DFT results

formula  space group  case  lab value  theory  remark  result
In4 O7 V2  P-3m1  -  -  PBE+U  -  net magnetic moment μ 0.0 Bohr magnetons per atom
ordered GaSe0.625S0.375  P3m1  -3% isotropic strain within the (0001) plane  -  MACE-MPA-0+D3(BJ) (machine-learned potential)  -  strain energy E_s 19.18 meV/atom; average of the two in-plane principal stresses (tension taken as positive) -4.627 GPa
trigonal tellurium  P3121  -  a = 4.457, c = 5.927 Å (hexagonal), density 6.25 g/cm³ (metallic, 293 K)  PBE  -  a-axis length 4.489 angstrom; lattice constant c 5.949 angstrom; density 6.122 g/cm^3
ordered P2S1.5Se1.5  Cm  +2.4% biaxial strain in (001), no Poisson relaxation  -  PBE+D3(BJ)  -  electronic density of states near the Fermi level (within about 0.2 eV) 0.132 states/eV per atom; strain energy E_s 5.780 meV/atom; average of the two in-plane principal stresses (tension taken as positive) 2.087 GPa
Ba3 Nb2 O9 Pb1  P63/mmc  -  -  PBEsol  -  cell volume per atom 17 A^3/atom
titanium orthosilicate  Pmn21  -  -  PBE  -  density 4.141 g/cm^3; average nearest-neighbor distance ⟨d_NN⟩ 1.836 angstrom; a-axis length 2.828 angstrom; cell parameter along the b axis 8.979 angstrom; lattice constant c 4.419 angstrom; mean Ti-site bond distance (CN = 6) 1.958 angstrom
ordered Sr0.5Ca0.5SnO3  Imm2  -  -  PBEsol  -  average electron effective mass 0.35 m₀
TaMoS2Se2  P-6m2  -2.4% biaxial strain in the (0001) plane  -  PBE+D3(BJ)  -  strain component in the direction normal to (0001) 0.779 %
Cr1 Fe1 Ni4 O8  C2/m  -  -  PBE+U  -  formation energy -1.4 eV/atom
Cl1 K1 O3  R3m  -  Cl1 K1 O3 (P21/m): band gap 8.0 eV (reflection and photoemission yield spectra)  HSE06@PBE  -  calculated VBM–CBM gap 6.9 eV
Al1 Li1 O6 Sn2  Pmm2  -  -  PBE  -  a-axis length 3.324 angstrom; cell parameter along the b axis 9.544 angstrom; lattice constant c 3.972 angstrom; density 4.841 g/cm^3; average nearest-neighbor distance ⟨d_NN⟩ 1.967 angstrom
C1 N1 Ta1 W1  P3m1  -  -  PET-OMat-S (machine-learned potential)  -  formation energy -0.4 eV/atom
Ca2 O9 Sr1 Ti3  Amm2  -4.5% [100] uniaxial strain  -  PBEsol  -  a-axis length 3.678 angstrom; cell parameter along the b axis 16.68 angstrom; lattice constant c 5.620 angstrom; density 4.385 g/cm^3; average nearest-neighbor distance ⟨d_NN⟩ 1.960 angstrom; shortest Ca nearest-neighbour distance 2.366 angstrom
Li2 Nb1 O6 V1  R-3  -  -  PBE  without LO-TO splitting  highest phonon wavenumber at q = 0 (without LO–TO splitting) 839 cm-1
ordered BaZr0.5Ti0.5O3  Fm-3m  -  -  MACE-MPA-0 (machine-learned potential)  -  total energy with respect to the P4mm structure 2.60 meV/atom
ordered Mg0.25Zn0.75O  Amm2  +2% [100] uniaxial strain  -  PBEsol  -  a-axis length 3.329 angstrom; cell parameter along the b axis 7.722 angstrom; lattice constant c 7.719 angstrom; density 4.761 g/cm^3; average nearest-neighbor distance ⟨d_NN⟩ 1.950 angstrom; shortest Zn nearest-neighbour distance 1.944 angstrom
Ag1 Cu2 Sn1  R3m  under an applied pressure of 2 GPa  -  r2SCAN  -  a-axis length 4.435 angstrom; lattice constant c 21.88 angstrom; density 9.456 g/cm^3; average nearest-neighbor distance ⟨d_NN⟩ 2.614 angstrom; shortest Cu nearest-neighbour distance 2.562 angstrom; maximum first-shell Cu–neighbour separation r_max 3.231 angstrom
Al3PAs2  P3m1  -1% uniaxial strain along [11-20]  -  PBE  -  cell volume per atom 23 A^3/atom
cadmium metastannate  C2/m  -1% isotropic strain within the (010) plane  -  SevenNet-l3i5 (machine-learned potential)  -  strain energy E_s 1.665 meV/atom; average of the two in-plane principal stresses (tension taken as positive) -1.847 GPa
L12 NiAu3  Pm-3m  -  -  PBE  doubtful  electronic density of states near the Fermi level (within about 0.2 eV) 0.639 states/eV per atom; ⟨v_F⟩ 4.984 10⁵ m/s
Ge1 Sc2 Te4  -  isolated sheet  -  HSE03  -  calculated VBM–CBM gap 0.0 eV
titanium trisulfide  P21/m  +0.75% isotropic strain within the (001) plane  unstrained TiS3 (P21/m): volume 18.12 Å³/atom (293 K, diffraction)  PBE+D3(BJ)  -  cell volume per atom 18 A^3/atom
ordered Ge0.75Si0.25  R3m  -3% isotropic strain within the (10-10) plane  -  PBE  -  lattice constant c 19.12 angstrom; density 4.647 g/cm^3; average nearest-neighbor distance ⟨d_NN⟩ 2.402 angstrom; shortest Ge nearest-neighbour distance 2.380 angstrom; maximum first-shell Ge–neighbour separation r_max 2.460 angstrom; strain component in the direction normal to (10-10) 1.502 %
ordered Zr0.5Ti0.5Si  Pmmm  under an applied pressure of 6 GPa  -  LDA  doubtful: the k-mesh, or the interpolation on it, may be too coarse  electronic density of states near the Fermi level (within about 0.2 eV) 0.487 states/eV per atom; ⟨v_F⟩ 5.034 10⁵ m/s